First-principles data

With optB86b-vdW, we obtain for 2H-NbS2 (P63/mmc) a net magnetic moment of 0.00 μB/atom.
With DFT (r2SCAN), we obtain for Ca6FeCrN6 (Amm2, No. 38) a shear modulus of 53 GPa and a Young's modulus of 134 GPa.
Calculations on AgMgPS4 (Pc, No. 7) with r²SCAN+rVV10 yield a volume of 21.4 Å³/atom.
With DD-RSH-CAM with spin-orbit coupling, we obtain for CuAlTeS (Cc, No. 9) a computed band gap of 2.90 eV.
With linear response in LDA, we obtain for Sc2TiAl6 (I41/amd) a largest Stoner factor of 0.69.
With hybrid DFT (HSE06), we obtain for Ba3GeO (R-3, No. 148) a computed band gap of 0.00 eV. Experiment gives Ba3GeO (orthorhombic inverse perovskite, Pnma) a band gap of 0.58 eV (ceramic, 300 K, diffuse reflectance).
With r²SCANh, we obtain for Cu16ZnGa6ZrB8S32 (P1, No. 1) a net magnetic moment of 0.00 μB/atom.
Calculations on W12FeAl (Cmmm, No. 65) with DFT (r2SCAN) yield a largest atomic moment of 2.54 μB, a magnetisation of 0.00 T, a size of the spin polarisation at Fermi level of 0.00 % and a lead of parallel spins over the best other order of -97 meV per magnetic atom.
Calculations on the (112) face of Ti2Ru4SnGe (P4/mmm, No. 123) with DFT (r2SCAN) yield a surface energy of 2.27 J/m2.
With DFT (r2SCAN), we obtain for CoGe2 (I4/mcm, No. 140) (remark: the magnetic order is undecided) a net magnetic moment of 0.00 μB/atom.
Calculations on Mg2Pd7CdB2 (Cmmm, No. 65) with DFT (r2SCAN) yield a density of 8.73 g/cm³, an energy above competing phases of 62 meV/atom, a cohesive energy of 4.26 eV/atom and a states at Fermi level of 0.35 per eV per atom.
Calculations on Ni3As5 (Cmc21) with DFT (r2SCAN) yield a formation energy of -0.27 eV/atom.
With DFT (r2SCAN), we obtain for Sn2GeO4 (P42/mbc) a bulk modulus of 80 GPa.
With DFT (r2SCAN), we obtain for Cu4Pd12S7 (I-43m, No. 217) an energy above competing phases of 7 meV/atom and a states at Fermi level of 0.29 per eV per atom.
With DFT (r2SCAN), we obtain for CaLaAlHfO6 (P2_1, No. 4) a density of 6.69 g/cm³, an energy above competing phases of 40 meV/atom and a cohesive energy of 6.90 eV/atom.
With r²SCANh, we obtain for Ag16PdTa15O47F (P1, No. 1) a net magnetic moment of 0.00 μB/atom.
Calculations on the (4-3-11) face of Lu3Pd4 (R-3, No. 148) with r²SCAN+rVV10 yield a work function of 3.70 eV.
With DFT (r2SCAN), we obtain for the (0001) face of omega-Hf a surface energy of 2.21 J/m2.
Calculations on KSc4Zr6C9F2 (R-3m, No. 166) with r²SCAN+rVV10 yield a shear modulus of 93 GPa and a Young's modulus of 232 GPa.
Calculations on a H interstitial (H_i) in spinel Cd2SiO4 with the study of a defect (r²SCAN, against HSE06's band edges) yield a defect's formation energy in mid-gap, under the growth that favours it of 0.01 eV.
With DFT (r2SCAN), we obtain for Sc2AsSe (R-3m, No. 166) a shear modulus of 59 GPa and a Young's modulus of 144 GPa.
With DFT (r2SCAN), we obtain for Mg2Cr3N5 (R-3m, No. 166) a shear modulus of 152 GPa and a Young's modulus of 373 GPa.
With DFT (r2SCAN), we obtain for the (110) face of Be6SiCl4F12 (I-43m, No. 217) a surface energy of 0.40 J/m2.
Calculations on the (100) face of Li3Ti3Ta5Co8Si8 (Amm2, No. 38) (no spin) with DFT (r2SCAN) yield a work function of 3.98 eV.